First-principles data

DFT-r2SCAN gives ordered Sn₀.₅Si₀.₁₂₅Ge₀.₃₇₅ (space group Pmm2, No. 25) a length of lattice vector a of 4.288 angstrom, a lattice constant b of 4.302 angstrom and a c lattice constant of 12.28 angstrom.
HISS gives a (110) slab of Ga₂SiS (space group I-42d, No. 122) (film thickness 7.8 Å) a calculated lowest direct band-gap energy E_dir of 2.013 eV.
DFT-HSE06 gives a (0001) slab of YF₃ (yttrium fluoride) (space group P-3c1, No. 165) (film thickness 3.5 Å) a conduction band minimum below the vacuum level of 1.67 eV.
r²SCAN+rVV10 gives In_Ta (site 1 of 2) in 6R-tantalum disulfide (1/8 substitution) a substitution energy E_sub of 2.67 eV.
rSCAN gives N_O (site 4 of 4) in ScTaO₄ (scandium tantalate) (space group P2₁, No. 4) (x_N = 12.5%) a net spin magnetic moment per cell of 1 μB and a maximum local spin moment of 0.623 μB.
DFT-r2SCAN gives V_Na (q = 0) in a sheet of NaTaOCl₄ (periodic cell with 28 atoms) a vertical distance between the top and bottom atoms of 3.428 angstrom, an average displacement of first-nearest-neighbor atoms away from the defect site of 0.049 angstrom and a max. displacement of host atoms of 0.319 angstrom.
DFT-r2SCAN gives Bi_Li (q = 0) in LiRuBi₂O₆ (space group P2₁/c, No. 14) (periodic cell with 40 atoms) (remark: not the ground state) a net spin magnetic moment per cell of 10 μB and a maximum local spin moment of 1.610 μB.
DFT-HSE06 predicts that the (010) surface of K5H3F2 (space group C2/m) (3.8 Å film) has an E_vac − E_VBM of 4.04 eV.
DFT-PBEsol gives a (010) slab of Sc₂MnFeCGe₂ (space group Cm, No. 8) (film thickness 7.3 Å) an electron work function of 4.20 eV.
r²SCAN+rVV10+SOC predicts that As_Au in NiAuTe₄ (space group P2/m, No. 10) (1/4 substitution) has a DOS near EF (about ±0.4 eV) of 0.501 states/eV per atom.
DFT (LDA) predicts that PNF2 (space group Cmc21) has an average volume per atom of 12.7 Å³/atom. In experiments on it, the volume is 14.20 Å³/atom (diffraction).
r²SCAN+rVV10 gives Rb_Cs in Cs₂RuCl₆ (cesium hexachlororuthenate(IV)) (space group Fm-3m, No. 225) (1/8 substitution) a net spin magnetic moment per cell of 8 μB.